tetragonal PbTiO3 (P4mm)
functional: optB88-vdW
formation energy per atom: -2.57 eV/atom
observed: formation enthalpy -286.5 kcal/mol, or -2.485 eV/atom (distorted CaTiO3 type, 298 K)

alpha-Zn3P2 (P42/nmc)
functional: revPBE+D3
volume: 17.6 Å³ per atom
observed: volume 18.59 Å³/atom (diffraction)

MnNa2Ge2Se6 (I4/mcm)
functional: vdW-DF-cx
lattice constant a: 7.709 Å
lattice parameter c: 18.842 Å
observed: a = 7.772, c = 19.077 Å (153 K, diffraction)

Rh2TiSn (I4/mmm)
functional: DFT (PBEsol)
volume: 15.3 Å³ per atom

K3Mo10O30 (C2/m)
functional: r²SCAN+D4
longitudinal acoustic velocity (vL): 4.96 km/s
transverse sound velocity: 2.97 km/s
Debye temp.: 371 K
observed: K0.30MoO3 (alloy, C2/m): Debye temperature 320 K (calorimetric, low-temperature specific heat)

CdP4 (cadmium tetraphosphide) (P21/c)
functional: r2SCAN meta-GGA
lattice constant a: 5.290 Å
cell length b: 5.176 Å
lattice parameter c: 7.662 Å
crystallographic angle β: 99.48 degrees
observed: a = 5.27, b = 5.19, c = 7.66 Å (X-ray diffraction, on the paper's own axes)

half-Heusler BiPdLa
functional: HSE06+D3
calculated minimum direct band gap: 1.32 eV

Ag3Ba4Ge20 (Pm-3n)
functional: revPBE
formation energy per atom: -0.26 eV/atom

Ba2RbP5O15 (Pc)
functional: RPBE
formation energy per atom: -2.32 eV/atom

YbP (ytterbium monophosphide) (Fm-3m)
functional: vdW-DF-cx
volume: 21.3 Å³ per atom
observed: volume 21.39 Å³/atom (diffraction)

K2Zn(CN)4 (Fd-3m)
functional: HSE06 hybrid DFT
shear modulus of a randomly oriented polycrystal: 4.82 GPa
isotropic modulus of elasticity E: 13.2 GPa
Poisson coefficient ν in the isotropic approximation: 0.371
elastic tensor component C11: 25.5 GPa
elastic tensor component C12: 13.0 GPa
elastic tensor component C13: 13.0 GPa

kamiokite (Mo3Fe2O8)
functional: vdW-DF-cx
formation energy per atom: -1.74 eV/atom

karelianite (vanadium trioxide)
functional: HSE06+D3
lattice constant a: 4.972 Å
lattice parameter c: 13.762 Å
observed: a = 4.952, c = 14.005 Å (corundum, 298 K)

rocksalt strontia
functional: optB86b-vdW
calculated E_gap: 3.31 eV
observed: band gap 5.8 eV

Ti5Sr2Ba3O15 (C2/m), geometry optimized with r2SCAN
functional: DD-r²SCANH with spin-orbit coupling
calculated E_gap: 3.59 eV
observed: Ba0.6Sr0.4TiO3 (alloy, Pm-3m): optical gap 3.1 eV (ceramic, UV-vis absorption)

half-Heusler SnPtTi (F-43m)
functional: optB88-vdW
calculated minimum direct band gap: 1.44 eV

Fe2Ca3Si3O12 (Ia-3d)
functional: LAK
volume: 11.1 Å³ per atom
observed: volume 10.95 Å³/atom (200 K, diffraction)

low-temperature germanium(IV) sulfide (Fdd2)
functional: r2SCAN meta-GGA
volume: 26.8 Å³ per atom
observed: volume 24.82 Å³/atom (diffraction)

SrFe2As2 (Sr-122) (I4/mmm)
functional: RPBE
volume: 19.9 Å³ per atom
observed: volume 19.04 Å³/atom (diffraction)

PrFe4P12 (Im-3)
functional: B3LYP
bulk elastic modulus: 140 GPa

C15 Pt2Nd
functional: revPBE+D3
formation energy per atom: -0.99 eV/atom
observed: formation enthalpy -293.8 kJ/mol (powder, direct synthesis calorimetry)

orthorhombic aluminum tungstate
functional: PBE+D3
remark: D3 may have made this false; without LO-TO splitting
top zone-centre optical mode: 1030 1/cm

Heusler Co2FeGe (Fm-3m)
functional: HSEsol
formation energy per atom: -0.34 eV/atom
observed: formation enthalpy -46 kJ/mol (give or take 0.022, at 298 K, by direct synthesis calorimetry)

Ho2Ba3P4S16 (Pbcn)
functional: BEEF-vdW
formation energy per atom: -1.23 eV/atom

inverse spinel NFO (Imma)
functional: PBE+U
remark: the highest polar mode's
zone-centre transverse optical phonon frequency: 636 1/cm

silicon-I
functional: OFR2
volume: 20.0 Å³ per atom
observed: volume 20.02 Å³/atom (300 K, diffraction)

marcasite-type ruthenium diphosphide (Pnnm)
functional: r2SCAN meta-GGA
formation energy per atom: -0.69 eV/atom

KSb (P21/c)
functional: B3LYP
lattice constant a: 7.416 Å
cell length b: 7.089 Å
lattice parameter c: 13.735 Å
crystallographic angle β: 115.42 degrees
observed: a = 7.156, b = 6.917, c = 13.355 Å (diffraction, on the paper's own axes)

orthorhombic CuGeO3 (Pmma)
functional: r²SCAN0
formation energy per atom: -1.50 eV/atom

rocksalt lithium fluoride
functional: RPBE
volume: 9.0 Å³ per atom
observed: volume 8.17 Å³/atom (diffraction)

CoGa2O4 (Imma)
functional: DFT (PBE)
calculated E_gap: 0.00 eV
observed: CoGa2O4 (Fd-3m): optical gap 3.55 eV (single crystal, melt-grown bulk, ellipsometry)

orthorhombic iron diselenide
functional: DFT-LDA
spin contribution to the Fe magnetic moment: 0.00 μ_B